First-principles data

Ag (silver), (001)-oriented surface, 12.2 Å thin film
functional: vdW-DF
average DOS within approximately ±0.2 eV of the Fermi level: 0.263 states/eV per atom

Cd1 Hg1 Te3 Zn1 (C2, #5)
functional: r²SCAN
unit-cell edge length a: 6.393 Å
length of lattice vector b: 19.36 Å
c lattice constant: 4.519 Å
ρ: 6.385 g cm⁻³
mean NN distance: 2.752 Å
mean Zn–neighbor distance (4 nearest neighbors): 2.680 Å

CdCl₂ (cadmium chloride) (R-3m, #166), free-standing 2D crystal, 2-layer stack
functional: HSE06@PBE
calculated min. direct gap: 5.094 eV
experiment: bulk CdCl2 (R-3m): band gap 6.4 eV (single crystal, near-normal-incidence reflectance)

Ge4 Si1 (C2/m, #12), (100)-oriented surface, film thickness: 11.6 Å, termination: H
functional: PBE
γ (relative to bulk and molecular H₂): 0.416 J/m2

zincblende cadmium sulfide (F-43m, #216), (110)-oriented surface, 6.2 Å thin film
functional: PBE
VBM depth below vacuum: 5.83 eV
experiment: CdS (phase not stated): ionisation energy 6.7 eV (single crystal, (110) face, 1x1 surface)

Ga2 Se1 Te1, neutral Se antisite on the Te site in a sheet, 36-atom supercell
functional: HSE06@PBE
remark: doubtful
E_vac − E_CBM: 4.05 eV

S2 Sb2 Sn1 Te2 (R-3m, #166)
functional: PBEsol
formation energy: -0.13 eV/atom

Ba2 O6 Ti1 Zr1 (P4mm, #99)
functional: PBEsol+U
V/N: 13.8 Å³ per atom